r2SCAN+rVV10 predicts that ZnCuCaSi₂ [I-4m2, tetragonal] has an atomic volume of 17 Å³ per atom.
DFT (r2SCAN) gives β-NaFeO2-type CdGeN₂ an atomic volume of 13 Å³ per atom.
r2SCAN+rVV10 predicts that K₂BF₅ [C2/c, monoclinic] (spin polarization neglected) has an atomic volume of 17 Å³ per atom.
r2SCAN+D4 predicts that AlGaI₂Cl₂ [C2, monoclinic] has an atomic volume of 34 Å³ per atom.
DFT (r2SCAN) gives BaAl6Ge2 [P4/mmm] an atomic volume of 20 Å³ per atom.
r2SCAN+rVV10 gives Ca3Zn2Ga2 [Immm] an atomic volume of 23 Å³ per atom.
DFT (r2SCAN) gives AlLiCl₄ [Pmn2₁, orthorhombic] an atomic volume of 26 Å³ per atom. In experiments on AlLiCl4 (P21/c), the volume is 24.63 Å³/atom (diffraction).
r2SCAN+rVV10 gives NaCu4As2 [R-3m] an atomic volume of 16 Å³ per atom.
DFT (r2SCAN) predicts that Bi₂TlCsS₄ [P2/m, monoclinic] has an atomic volume of 29 Å³ per atom.
r2SCAN+rVV10 predicts that ReIrAs₂Te₂ [P-1, triclinic] has an atomic volume of 20 Å³ per atom.
DFT (r2SCAN) gives NiMgY [Cmcm, orthorhombic] an atomic volume of 21 Å³ per atom.
DFT (r2SCAN) gives Ta₂La₂SrN₆ [I4/mmm, tetragonal] an atomic volume of 15 Å³ per atom.
DFT (r2SCAN) predicts that OsTaGe [F-43m, cubic] has an atomic volume of 18 Å³ per atom.
DFT (r2SCAN) gives BaLiTeF [P4/nmm, tetragonal] an atomic volume of 25 Å³ per atom.
r2SCAN+rVV10 predicts that rock-salt AgCl [Fm-3m] has an atomic volume of 21 Å³ per atom. As measured, it has a volume of 21.33 Å³/atom (diffraction).
DFT (r2SCAN) predicts that Be₂NiCo₂B [Cmcm, orthorhombic] has an atomic volume of 8 Å³ per atom.
DFT (r2SCAN) predicts that CaGeH [R-3m] has an atomic volume of 18 Å³ per atom.
r2SCAN+rVV10 gives InTcTb₂ [Fm-3m, cubic] an atomic volume of 23 Å³ per atom.
hybrid DFT (HSE06) gives Mn₂Tl₂O₇ [Fd-3m, cubic] an atomic volume of 11 Å³ per atom.
r2SCAN+rVV10 gives ScO₂H [R3m, rhombohedral] an atomic volume of 10 Å³ per atom.
r2SCAN+D4 predicts that La2BiO3Br3 [P21/m] has an atomic volume of 22 Å³ per atom.
DFT (r2SCAN) gives MgHg2Cd2Te5 [I-4m2] an atomic volume of 35 Å³ per atom.
DFT (r2SCAN) predicts that Ho3In [Pm-3m] has an atomic volume of 28 Å³ per atom.
r2SCAN+rVV10 gives RbLuS2 [R-3m] an atomic volume of 26 Å³ per atom. In the lab, it shows a volume of 26.25 Å³/atom (293 K, diffraction).